Compound  Space group  Case  Method  Remark  Result  experiment
tetragonal ZnSnO₂ (zinc tin oxide)  P4mm  -  DFT (LDA)  -  calculated band gap 1.41 eV  -
In2PSb  P4/mmm  -  DFT (r2SCAN)  -  cell parameter a 4.127 angstrom; c 5.814 angstrom; density 6.413 g/cc; mean nearest-neighbor separation 2.907 angstrom  -
Ba2CuTe3  P-6  -  SevenNet-0 (machine-learned potential)  without LO-TO splitting  highest phonon wavenumber at q = 0 (without LO–TO splitting) 214 cm⁻¹  -
trigonal Ge2 Ni3 Pt2 Si3  P3m1  at 12 GPa  DFT-PBEsol  -  calculated band gap 0.00 eV  -
tetragonal Ag-Ni compound AgNi  P4/mmm  -  DFT-PBEsol  -  net magnetization 0.14 μB/atom  -
cubic Nb-Al-Bi compound Nb₆AlBi  Pm3̄  -  DFT-PBEsol  -  near-Fermi-level density of states (DOS, window half-width ≈ 0.2 eV) 1.276 states/eV per atom  -
tetragonal Mn₆AuGaC₂ (manganese gold gallium carbide)  P4/mmm  -  SevenNet-l3i5 (machine-learned potential)  -  ΔEf -0.12 eV per atom  -
tetragonal indium phosphide  I4/mcm  -  DFT-PBEsol  -  density 6.018 g/cc; mean nearest-neighbor separation 2.717 angstrom; cell parameter a 6.885 angstrom; c 6.789 angstrom; ⟨dNN⟩ (P site, 2-fold coordination) 2.624 angstrom  InP (cubic -43m, F-43m): density = 4787 kg/m³, or 4.787 g/cm³
tetragonal HfTiZr₂O₈ (hafnium titanium zirconium oxide)  I4̄2m  -  MACE-MPA-0 (machine-learned potential)  -  V/N 11.4 Å^3/atom  -
tetragonal ordered In₀.₂₅Sc₀.₇₅N  I4/mmm  -  DFT-PBEsol  -  hole effective mass (harmonic mean over directions) 0.496 mₑ  -
rhombohedral Sc₅Y₂N₇ (scandium yttrium nitride)  R3̄m  -  PET-MAD-S 1.6 (machine-learned potential)  -  Hill-averaged shear modulus GH 147.3 GPa; Young's modulus E in the Hill approximation 344.6 GPa; elastic constant C11 363.6 GPa; elastic constant C12 79.28 GPa; elastic constant C13 73.36 GPa; elastic constant C33 388.3 GPa  -
orthorhombic Ti₂PbSnO₆ (titanium lead tin oxide)  Pmm2  -  SevenNet-l3i5 (machine-learned potential)  -  V/N 20.9 Å^3/atom  -
γ-silicon nitride  -  at 1.5 GPa  GFN1-xTB (tight binding)  -  enthalpy difference with respect to the P31c structure 8.340 meV atom⁻¹  -
cubic MnPtAs (manganese platinum arsenide)  F4̄3m  -  DFT (r2SCAN)  -  V/N 17.9 Å^3/atom  -
orthorhombic Co-Ag-Cu compound CoAgCu₂  Pmm2  -  DFT-PBEsol  -  net magnetization 0.37 μB/atom  -
cubic TiGe (titanium germanide)  Fm3̄m  -  DFT (r2SCAN)  without LO-TO splitting  highest phonon wavenumber at q = 0 (without LO–TO splitting) 290 cm⁻¹  -
matlockite (PbFCl)  P4/nmm  +3% isotropic strain within the (001) plane  GW (G0W0 from PBE)  -  calculated minimum direct band gap 4.784 eV  unstrained PbFCl (P4/nmm): band gap = 5.2 eV (single crystal, reflection spectroscopy)
tetragonal GaAl₂As₃ (gallium aluminum arsenide)  I4̄m2  -1% [001] uniaxial strain  GFN1-xTB (tight binding)  -  V/N 22.4 Å^3/atom  -
orthorhombic C1 N3 Nb3 Ta1  Pmm2  -1% [001] uniaxial strain  DFT-PBE  -  near-Fermi-level density of states (DOS, window half-width ≈ 0.2 eV) 0.364 states/eV per atom; elastic strain energy 1.546 meV atom⁻¹; uniaxial stress σ (positive in tension) -4.718 GPa  -
tetragonal ZrWTe₈ (zirconium tungsten telluride)  P422  -  DFT-PBE  -  near-Fermi-level density of states (DOS, window half-width ≈ 0.2 eV) 0.305 states/eV per atom  -
B2 GdCu  -  -  DFT-PBE  -  ⟨vF⟩ 4.219 10⁵ m/s; highest spin moment of any atom 6.813 μ_B  -
tetragonal Ba2 F1 Mn1 O3  P4/nmm  -  PBE+U  -  V/N 16.2 Å^3/atom  -
rhombohedral In₂Ga₂AlP₅ (indium gallium aluminum phosphide)  R3m  -1.2% isotropic strain within the (0001) plane  DFT-PBEsol  -  hole effective mass (harmonic mean over directions) 0.249 mₑ; elastic strain energy 3.421 meV atom⁻¹; avg. in-plane stress (+ = tension) -2.019 GPa  -
InGa3Sb2P6  P-4m2  on the lattice of InGa3Al2P6  DFT-PBEsol  -  near-Fermi-level density of states (DOS, window half-width ≈ 0.4 eV) 0.440 states/eV per atom  -
tetragonal Co-Pt-Pd-Ni compound CoPtPdNi  P4mm  -  PET-OMat-S (machine-learned potential)  -  V/N 13.3 Å^3/atom  -
monoclinic Mo2 S7 Se1 W2  Pm  -  GFN1-xTB (tight binding)  -  V/N 17.5 Å^3/atom  -
KTcO4  I41/a  at 3 GPa  BLYP  doubtful  hole effective mass (harmonic mean over directions) 3.785 mₑ  -
monoclinic TiMnPb₂Si₂ (titanium manganese lead silicide)  C2/m  -  DFT-PBE  -  near-Fermi-level density of states (DOS, window half-width ≈ 0.2 eV) 0.663 states/eV per atom; spin polarisation in the vicinity of the Fermi level -26.24 %; highest spin moment of any atom 3.731 μ_B  -
MgO  F-43m  on the lattice of ZnO  DFT-PBEsol  without LO-TO splitting  highest phonon wavenumber at q = 0 (without LO–TO splitting) 508 cm⁻¹  unstrained MgO (rocksalt, Fm-3m): highest zone-centre phonon = 401 cm⁻¹ (powder, IR absorption)
ordered AlTe₀.₅Se₀.₅  -  freestanding sheet, biaxial in-plane strain ε = +2%  DFT-PBEsol  doubtful  EA 3.83 eV  -
CsCl-type cesium auride  -  -  DFT (r2SCAN)  -  V/N 39.2 Å^3/atom  volume = 38.60 Å³/atom (293 K, diffraction)
Li3Cu5O4  C2  -  PBEsol+U+D3(BJ)  -  calculated band gap 1.52 eV  -